Computed values

We ran hybrid DFT (HSE06) on rhombohedral lanthanum zinc titanate (La$_{2}$ZnTiO$_{6}$) (R$\bar{3}$) and found that its computed band gap is 4.86 eV. Experimentally, La2ZnTiO6 (P21/c) has a band gap of 3.9 eV (powder, diffuse reflectance).

We ran r2SCAN+rVV10 on hexagonal Hf$_{2}$NiTe$_{2}$ (P6$_{3}$/mmc) and found that its energy of formation is -0.44 eV per atom.

When orthorhombic Ba$_{3}$P$_{4}$ (Fdd2) is calculated with r2SCAN+rVV10, the energy of formation is -1.19 eV per atom.

We ran hybrid DFT (HSE06) on hexagonal SmHS (P$\bar{6}$m2) (remark: 4f levels left out) and found that its computed band gap is 2.48 eV.

When orthorhombic VCrI$_{6}$ (Fdd2) is calculated with r2SCAN+rVV10, the largest atomic moment is 3.08 μB, the magnetisation is 0.21 T and the lead of parallel spins over the best other order is 6.5 meV per magnetic atom.

We ran r2SCAN+U+rVV10 on orthorhombic VCrTeBr$_{3}$ (Pmc2$_{1}$) and found that its density is 5.05 g/cm³ and its energy above competing phases is 96 meV/atom.

When tetragonal Be$_{2}$CoTi (I4/mmm) is calculated with DFT (r2SCAN), the density is 5.00 g/cm³, the energy above competing phases is 103 meV/atom, the cohesive energy is 4.46 eV/atom and the states at Fermi level is 0.42 per eV per atom.

When tetragonal MgBaSi (P4/nmm) is calculated with DFT (r2SCAN), the density is 3.70 g/cm³, the energy above competing phases is -98 meV/atom, the cohesive energy is 3.28 eV/atom and the states at Fermi level is 0.08 per eV per atom. In experiments on it, the density is 3.76 g/cm³ (anti-PbFCl type, from cell volume, X-ray).

We ran DFT (r2SCAN) on CrTh2VS6 (P21/m) and found that its net moment is 0.00 μB per atom.

When triclinic Mg$_{2}$CrP$_{2}$O$_{8}$ (P$\bar{1}$) is calculated with r2SCAN+U (remark: the magnetic order is undecided), the net moment is 0.31 μB per atom.

When monoclinic CrAlNaF$_{6}$ (Pc) is calculated with r2SCAN+U, the energy of formation is -3.29 eV per atom.

We ran DFT (r2SCAN) on Li2MgSnS4 (P21/c) and found that its energy of formation is -1.19 eV per atom.

When orthorhombic WUC$_{2}$ (Pnma) is calculated with DFT (r2SCAN), the energy of formation is -0.38 eV per atom.

When Y2BiGaO6 (Cmc21) is calculated with hybrid DFT (HSE06), the computed least direct gap is 4.55 eV.

We ran DFT (r2SCAN) on orthorhombic LiSiON (Pca2$_{1}$) and found that its density is 2.76 g/cm³, its energy above competing phases is -15 meV/atom and its cohesive energy is 5.51 eV/atom.

We ran r2SCAN+rVV10 on monoclinic molybdenum tetrachloride (MoCl$_{4}$) (P2/m) and found that its energy of formation is -1.13 eV per atom. As measured, MoCl4 (monoclinic, C2/m) has a formation enthalpy of -504.2 kJ/mol (298 K).

We ran DFT (r2SCAN) on monoclinic BeK$_{2}$S$_{2}$ (P2$_{1}$/c) and found that its computed band gap is 3.40 eV.

When tetragonal Zn$_{2}$HgMg$_{2}$Se$_{5}$ (I$\bar{4}$m2) is calculated with r2SCAN+rVV10, the net moment is 0.00 μB per atom.

We ran DFT (r2SCAN) on tetragonal Ga$_{4}$MnLi (P4$_{2}$/mmc) and found that its net moment is 0.00 μB per atom.

When tetragonal VAgRb$_{2}$Se$_{4}$ (I$\bar{4}$2m) is calculated with hybrid DFT (HSE06), the computed band gap is 1.75 eV.

When rhombohedral Al$_{2}$B$_{3}$O$_{6}$N (R3m) is calculated with DFT (r2SCAN), the energy of formation is -2.53 eV per atom.

We ran HSE06 with spin-orbit coupling on RbNa2AuS2 (C2/c) and found that its excess of the least direct gap over the band gap with spin-orbit coupling in HSE06 is 0.08 eV.

When orthorhombic Fe$_{4}$YB$_{12}$ (Immm) is calculated with DFT (r2SCAN), the energy of formation is 0.29 eV per atom.

We ran DFT (r2SCAN) on cubic OsMg$_{2}$H$_{6}$ (Fm$\bar{3}$m) and found that its net moment is 0.00 μB per atom.